DFT results

PdPtIn2 in Fm-3m, H interstitial | r²SCAN | binding energy for single-H insertion: -0.87 eV | volume occupied by a single inserted H atom: 6.4 Å³ | change in total cell magnetisation on addition of one hydrogen atom: 0.00 μ_B
WRuPd in R-3m | PBEsol | heat of formation: 0.0 eV atom⁻¹
CaLaTa4N8 in Amm2 | r²SCAN | average volume per atom: 12 Å³ per atom
Ti2TaC2Bi in P63/mmc, (0001) surface | r²SCAN | vacuum work function: 4.8 eV
Na2LiNbO4 in P2/c | r²SCAN | heat of formation: -2.5 eV atom⁻¹
TaIrSi in Pnma, H interstitial | r²SCAN | binding energy for single-H insertion: -0.64 eV | volume occupied by a single inserted H atom: 1.8 Å³ | change in total cell magnetisation on addition of one hydrogen atom: 0.00 μ_B
Rh4Zn2SnGe in P4/mmm, (113) surface | r2SCAN+rVV10 | vacuum work function: 4.7 eV
Mg16Hf15CrB64 in P6/mmm | r²SCAN (remark: the magnetic order is undecided) | magnetic moment: 0.0 μB/atom
CsRbSn2I6 in Pmc21 | r²SCAN | ρ: 4.32 g/cm3 | formation energy with respect to competing phases: 7 meV/atom | crystal binding energy relative to isolated atoms: 2.59 eV atom⁻¹
NdScO3 in Pnma | HSE06 (remark: 4f levels left out) | calculated E_g^dir: 6.15 eV; vs expt.: NdScO3 (Pnma): optical gap 5.52 eV (extrapolated as a direct edge, at an unstated temperature, by spectroscopic ellipsometry, on a film)
AgCu2TaTe4 in P-42m | r2SCAN+rVV10 | calculated E_g^dir: 1.77 eV
CdZnSeS in Pmc21 | r2SCAN+rVV10 | K_0: 65 GPa
Ti6Pb2O in P-3m1 | r²SCAN (remark: the magnetic order is undecided) | magnetic moment: 0.0 μB/atom
orthorhombic perovskite CaVO3 | HSE06 | calculated band gap: 2.1 eV
TlBa4InTa2O12 in R-3, (11-20) facet | r²SCAN | γ_surf: 1.2 J m-2
WSi2N4 in R3m | HSE06 | calculated E_g^dir: 3.19 eV | calculated fundamental gap including spin–orbit effects: 2.74 eV